Simulation summary

La3Bi2Te3 [P4/nmm] was studied in r²SCAN+rVV10, where its V/N equals 33.2 Å^3/atom.
a (710)-oriented Mo2W6V3 surface [C2/m, No. 12] was studied in r2SCAN, where its electron work function equals 4.46 eV.
Within r2SCAN, TbMgB5O10 [P21/c] is found to have a V/N of 8.9 Å^3/atom.
TiTa3B8 [P6/mmm] was studied in r2SCAN, where its elastic shear modulus equals 228 GPa and its Young's modulus (Y) equals 546 GPa.
LaTl2RbS3 [P2_1/m, No. 11] was studied in r²SCAN+rVV10, where its V/N equals 32.4 Å^3/atom.
Within r2SCAN, zircon-type scandium vanadate [I4_1/amd, No. 141] is found to have an incompressibility of 165 GPa. Measurements on it find a bulk modulus of 178 GPa (zircon, 300 K, high-pressure powder XRD).
Ir3TaB4 [P6_3/m, No. 176] was studied in r2SCAN, where its elastic shear modulus equals 100 GPa and its Young's modulus (Y) equals 268 GPa.
Within r²SCAN with the gap of HSE06, with independent particles, Bi3Mg2Ta3O14 [P1] is found to have an Im(ñ) of the film at 193 nm of 1.47 and a Re(ñ) of the film at 193 nm of 2.70.
MgTaN2 [I41/amd] was studied in r2SCAN, where its incompressibility equals 263 GPa.
CsCaWReO8 [P3m1] was studied in r2SCAN, where its formation energy from the elements equals -2.40 eV/atom.
GaSiSe [P-3m1, No. 164] (temperature: 300) was studied in r²SCAN+D4, where its phonon thermal conductivity along the c axis at 300 K from r2SCAN Boltzmann transport calculations equals 1.75 W/m·K.
Li6Hf2Zr5TiNi8In6Pb2 [Cm] was studied in HSE06, where its magnetic moment equals 0.00 μ_B/atom.
Ga3BaLiN4 [P2/m, No. 10] was studied in r2SCAN, where its magnetic moment equals 0.00 μ_B/atom.
ZrTlCsTe2Se [P2_1/c, No. 14] was studied in r2SCAN, where its formation energy from the elements equals -1.11 eV/atom.
Cs2Te2S [Cc] was studied in r²SCAN+rVV10, where its V/N equals 40.3 Å^3/atom.
Al4AgNa11F24 [R3, No. 146] was studied in a learned potential, harmonic, on a structure that the potential relaxed and DFT didn't, where its minimum optical mode frequency at Γ from a machine-learning force field (MLFF, imaginary modes negative) equals 60 cm⁻¹, its ML-potential frequency of the top Gamma-point phonon excluding the LO shift equals 635 cm⁻¹, its lowest phonon frequency at cell-doubling wavevectors from a machine-learning potential (negative if imaginary) equals 47 cm⁻¹, its imaginary soft-mode frequency from an ML potential (most negative value, 0 if none) equals 0 cm⁻¹, its MLIP maximum phonon frequency equals 682 cm⁻¹ and its MLIP-predicted mean phonon wavenumber equals 289 cm⁻¹.